Q: What does DFT-r2SCAN give for matlockite-type SrClF [P4/nmm]?
A: The average volume per atom is 19.8 A^3/atom.
When SrClF (P4/nmm) is measured, the volume is 19.74 Å³/atom (diffraction).

Q: What does DFT-PBEsol give for Ga1 Mg1 [I4_1/a, No. 88]?
A: The bulk modulus is 54 GPa.

Q: What does DFT-r2SCAN give for the (0001) surface of ilmenite NiTiO3 [R-3]?
A: The specific surface energy is 1.13 J m-2.

Task: estimate the DFT-r2SCAN result for Co1 Mn2 [I4/mmm, No. 139].
Answer: net magnetization 0.00 μB/atom

Task: estimate the DFT-r2SCAN result for ordered Sr0.25Ca0.75O [Pm-3m, No. 221].
Answer: theoretical lowest direct bandgap 3.90 eV

Q: What does DFT-r2SCAN give for B2 TiCo [Pm-3m, No. 221]?
A: The average volume per atom is 13.3 A^3/atom.

Task: estimate the r2SCAN+rVV10 result for S2 Tl3 [P2_1/m, No. 11].
Answer: rigidity modulus 7 GPa and E 20 GPa

Q: What does r2SCAN+rVV10 give for ordered In0.75Ga0.25Sb [I-42m, No. 121]?
A: The bulk modulus is 48 GPa.